Calculated properties

## Fe<sub>4</sub>NiPd<sub>3</sub> (space group I4/mmm)
PBEsol results
lattice constant a: 3.699 Å
lattice constant c: 14.74 Å
density: 9.899 g/cm³
mean distance to the nearest neighbour: 2.587 Å
shortest distance from Pd to its first shell of neighbours: 2.577 Å
longest distance from Pd to its first shell of neighbours: 2.647 Å

## Ge<sub>2</sub>Se<sub>3</sub>Sn<sub>4</sub>Te<sub>3</sub> (space group P2/m), pressurized to 1 GPa
r2SCAN results
lattice constant a: 7.335 Å
lattice constant b: 4.256 Å
lattice constant c: 10.49 Å
density: 6.283 g/cm³
mean distance to the nearest neighbour: 2.957 Å
shortest distance from Te to its first shell of neighbours: 2.964 Å

## MoTa<sub>5</sub>W<sub>4</sub> (space group P4/mmm), +1.5% uniaxial strain parallel to [110]
r2SCAN results
lattice constant a: 3.235 Å
lattice constant c: 16.07 Å
density: 17.14 g/cm³
mean distance to the nearest neighbour: 2.772 Å
shortest distance from W to its first shell of neighbours: 2.773 Å
longest distance from W to its first shell of neighbours: 2.822 Å

## IrRh7 (space group Fm-3m)
r2SCAN results
lattice constant a: 7.610 Å
density: 13.75 g/cm³
mean distance to the nearest neighbour: 2.691 Å

## C<sub>2</sub>H<sub>6</sub>Hg (space group P2<sub>1</sub>/c), pressurized to 0.5 GPa
r²SCAN+D3(BJ) results
lattice constant a: 3.791 Å
density: 4.212 g/cm³
mean distance to the nearest neighbour: 1.203 Å
shortest distance from Hg to its first shell of neighbours: 2.102 Å
longest distance from Hg to its first shell of neighbours: 2.102 Å
change in volume: -4.930 %

## CuSb<sub>3</sub>Sr<sub>2</sub>Zn<sub>2</sub> (space group P6<sub>3</sub>/mmc), pressurized to 0.5 GPa
r2SCAN results
lattice constant a: 4.508 Å
lattice constant c: 24.19 Å
density: 5.733 g/cm³
mean distance to the nearest neighbour: 2.834 Å
shortest distance from Zn to its first shell of neighbours: 2.703 Å
longest distance from Zn to its first shell of neighbours: 2.780 Å

## CuO (space group P4<sub>2</sub>/mmc)
r2SCAN results
lattice constant a: 2.899 Å
lattice constant c: 5.135 Å
density: 6.123 g/cm³
mean distance to the nearest neighbour: 1.936 Å
measured: CuO (tenorite, C2/c): density = 6450 kg/m³

## trirutile-type Bi<sub>2</sub>MgO<sub>6</sub>, +3% uniaxial strain parallel to [110]
r2SCAN results
lattice constant a: 4.930 Å
lattice constant c: 9.677 Å
density: 7.601 g/cm³
mean distance to the nearest neighbour: 2.093 Å
shortest distance from O to its first shell of neighbours: 2.067 Å
mean transverse strain: -0.276 %
measured: unstrained Bi2MgO6 (P42/mnm): a = 4.826, c = 9.719 Å (powder)

## AlCo<sub>2</sub>Nd<sub>2</sub> (space group Immm), pressurized to 5 GPa
PBEsol results
lattice constant a: 4.120 Å
lattice constant b: 5.347 Å
lattice constant c: 7.736 Å
density: 8.445 g/cm³
mean distance to the nearest neighbour: 2.561 Å

## RhSn2 (space group I4/mcm), +1% biaxial strain in the (001) plane
r2SCAN results
lattice constant a: 6.501 Å
lattice constant c: 5.680 Å
density: 9.416 g/cm³
mean distance to the nearest neighbour: 2.819 Å
shortest distance from Rh to its first shell of neighbours: 2.819 Å
longest distance from Rh to its first shell of neighbours: 2.840 Å
measured: unstrained RhSn2 (CoGe2 type): density = 9.39 g/cm³ (low-temperature form); unstrained RhSn2 (I4/mcm): a = 6.398, c = 5.643 Å (diffraction)

## BiOF (space group R-3m), at 9 GPa
HSE06 results
lattice constant a: 3.894 Å
lattice constant c: 19.61 Å
density: 9.441 g/cm³
mean distance to the nearest neighbour: 2.300 Å
shortest distance from O to its first shell of neighbours: 2.222 Å
longest distance from O to its first shell of neighbours: 2.346 Å
measured: BiOF (zavaritskite, P4/nmm) at ambient pressure: density = 9.21 g/cm³ (calculated from X-ray cell)

## Mn<sub>3</sub>Ta<sub>5</sub> (space group P4/mmm), +0.75% uniaxial strain parallel to [001]
r2SCAN results
lattice constant a: 3.075 Å
lattice constant c: 12.90 Å
density: 14.56 g/cm³
mean distance to the nearest neighbour: 2.652 Å
shortest distance from Ta to its first shell of neighbours: 2.649 Å
longest distance from Ta to its first shell of neighbours: 3.405 Å

## Ni<sub>3</sub>Si<sub>4</sub> (space group C2/m), (010) in-plane biaxial strain of +1.2%
r2SCAN results
lattice constant a: 10.90 Å
lattice constant b: 3.574 Å
lattice constant c: 4.688 Å
density: 5.410 g/cm³
mean distance to the nearest neighbour: 2.317 Å
shortest distance from Ni to its first shell of neighbours: 2.295 Å

## Ni<sub>3</sub>Pb<sub>4</sub>PdPt<sub>4</sub> (space group I4mm)
r2SCAN results
lattice constant a: 5.652 Å
lattice constant c: 13.34 Å
density: 14.74 g/cm³
mean distance to the nearest neighbour: 2.662 Å
shortest distance from Pb to its first shell of neighbours: 2.697 Å
longest distance from Pb to its first shell of neighbours: 3.007 Å

## Cu<sub>2</sub>HfTe<sub>3</sub> (space group C2/m), -1.2% uniaxial strain parallel to [100]
HSE06 results
lattice constant a: 20.13 Å
lattice constant b: 4.097 Å
lattice constant c: 7.308 Å
density: 7.646 g/cm³
mean distance to the nearest neighbour: 2.623 Å
shortest distance from Te to its first shell of neighbours: 2.592 Å
measured: Cu2HfTe3 (C2/m): a = 20.188, b = 4.054, c = 7.216 Å (crystal structure determination, on the paper's own axes)

## O<sub>6</sub>SbScZn<sub>2</sub> (space group R3)
PBEsol results
lattice constant a: 5.236 Å
lattice constant c: 14.04 Å
density: 5.880 g/cm³
mean distance to the nearest neighbour: 1.997 Å

## Nb<sub>3</sub>S<sub>8</sub>Ti (space group P-3m1), (0001) in-plane biaxial strain of -3%
r²SCAN+D3(BJ) results
lattice constant a: 6.541 Å
lattice constant c: 5.920 Å
density: 4.414 g/cm³
mean distance to the nearest neighbour: 2.423 Å
shortest distance from Ti to its first shell of neighbours: 2.406 Å
longest distance from Ti to its first shell of neighbours: 2.406 Å

## Ga3Se2S (space group P3m1), +1.5% biaxial strain in the (0001) plane
HSE06+D3 results
lattice constant a: 3.758 Å
lattice constant c: 24.01 Å
density: 4.513 g/cm³
mean distance to the nearest neighbour: 2.429 Å
shortest distance from Ga to its first shell of neighbours: 2.381 Å
longest distance from Ga to its first shell of neighbours: 2.458 Å

## Ag<sub>4</sub>BaMg<sub>2</sub> (space group I4/mmm)
PBEsol results
lattice constant a: 7.254 Å
lattice constant c: 5.728 Å
density: 6.804 g/cm³
mean distance to the nearest neighbour: 2.862 Å

## SiSn (space group F-43m), (111) in-plane biaxial strain of +1.5%
r2SCAN results
lattice constant a: 6.063 Å
density: 4.376 g/cm³
mean distance to the nearest neighbour: 2.608 Å
shortest distance from Si to its first shell of neighbours: 2.608 Å
longest distance from Si to its first shell of neighbours: 2.631 Å
strain normal to the (111) plane: -0.625 %

## Cu<sub>2</sub>Ga<sub>2</sub>HfZr (space group P-6m2), -0.5% uniaxial strain parallel to [0001]
r2SCAN results
lattice constant a: 4.197 Å
lattice constant c: 12.74 Å
density: 9.162 g/cm³
mean distance to the nearest neighbour: 2.571 Å
shortest distance from Cu to its first shell of neighbours: 2.423 Å
longest distance from Cu to its first shell of neighbours: 2.427 Å

## Ta8Ru3Zn (space group P4/mmm)
r2SCAN results
lattice constant a: 3.210 Å
lattice constant c: 19.21 Å
density: 15.24 g/cm³
mean distance to the nearest neighbour: 2.754 Å

## AlO<sub>6</sub>ScY<sub>2</sub> (space group R-3), +0.8% uniaxial strain parallel to [0001]
PBEsol results
lattice constant a: 5.461 Å
lattice constant c: 13.14 Å
density: 5.073 g/cm³
mean distance to the nearest neighbour: 1.987 Å
shortest distance from Sc to its first shell of neighbours: 2.077 Å
longest distance from Sc to its first shell of neighbours: 2.077 Å

## C<sub>30</sub>H<sub>15</sub>IN<sub>9</sub> (space group P1)
rVV10 results
lattice constant a: 7.027 Å
lattice constant b: 7.522 Å
lattice constant c: 13.51 Å
density: 1.602 g/cm³
mean distance to the nearest neighbour: 1.189 Å
shortest distance from I to its first shell of neighbours: 2.112 Å
measured: a = 7.074, b = 7.817, c = 13.842 Å (single crystal, 293 K, single-crystal X-ray diffraction, on the paper's own axes)